Computed values

compound	space group	system	method	remark	result	observed
BaCd2PSb	No. 156	-	GGA-PBEsol	-	formation energy per atom -0.53 eV/atom	-
ScH2F	P4/mmm	on the lattice of InH2F	GGA-PBE	-	average nearest-neighbor distance 1.967 Å; avg. NN distance at the Sc site (4 neighbors) 1.897 Å	-
tetragonal barium metatitanate	-	-0.5% biaxial strain in the (001) plane	PW91	-	cell volume per atom 13.2 A^3/atom	unstrained BaTiO3 (P4mm): volume 12.85 Å³/atom (diffraction)
CuPt-ordered GaAlAs2	R3m	-	PET-OMAD-S (machine-learned potential)	-	isotropic shear modulus μ (Hill approximation) 30.56 GPa; VRH-averaged elastic modulus E 78.32 GPa; elastic modulus C11 106.8 GPa; elastic modulus C12 39.19 GPa; elastic modulus C13 30.53 GPa; elastic modulus C33 123.0 GPa	-
ordered HfS1.5Se0.5	-	two-dimensional crystal	HSE06@PBE	-	valence band maximum below the vacuum level 6.54 eV	-
titanium monoarsenide (TiAs)	No. 194	-	GGA-PBE	-	a-axis length 3.654 Å; lattice parameter c 12.10 Å; density ρ 5.831 g cm⁻³; average nearest-neighbor distance 2.570 Å; d_min(Ti–first shell) 2.542 Å; d_max from Ti to its first coordination shell 2.651 Å	a = 3.64, c = 12.05 Å (B_i)
HfSSe	-	two-dimensional crystal	PW91	doubtful	EA 4.88 eV	-
ordered BaTi0.5Zr0.5O3	No. 123	-	SevenNet-l3i5 (machine-learned potential)	-	bulk modulus 154 GPa	-
calcium magnesium sulfide CaMgS2	No. 166	-	GGA-PBE	-	computed direct gap E_g,dir 3.524 eV	-
lead beryllium sulfide PbBeS2	No. 166	-	SevenNet-l3i5 (machine-learned potential)	without LO-TO splitting	maximum zone-center phonon frequency (no LO-TO splitting) 348 cm⁻¹	-
manganese silver bromide MnAgBr2	No. 160	-	GGA-PBEsol	-	cell volume per atom 24.4 A^3/atom	-
ordered ZnTe0.75Se0.25	No. 215	-	GGA-PBEsol	doubtful	mean clamped-ion dielectric constant 8.930; isotropically averaged refractive index n(λ → ∞) 2.988	-